First-principles data

| Formula | Symmetry | System | observed | Method | Remark | Result |
|---|---|---|---|---|---|---|
| BeGeN₂ | P6̄m2, no. 187 | - | BeGeN2 (Pmc21): band gap 4.9 eV (powder, diffuse reflectance) | HSE06 | - | computed Eg 0.00 eV |
| WMoGe₂Si₂ | P4/mmm, no. 123 | - | - | PBEsol | - | ΔHf -0.31 eV/atom |
| Lu₂TaNbO₈ | P2, no. 3 | - | - | LDA | doubtful: it includes the strain energy of another functional's geometry | ΔHf -3.53 eV/atom |
| GaAl₁₁ | Amm2, no. 38 | +3.38% shear deformation between [010] and [001] | - | PBE+D3(BJ) | - | computed Eg 0.00 eV |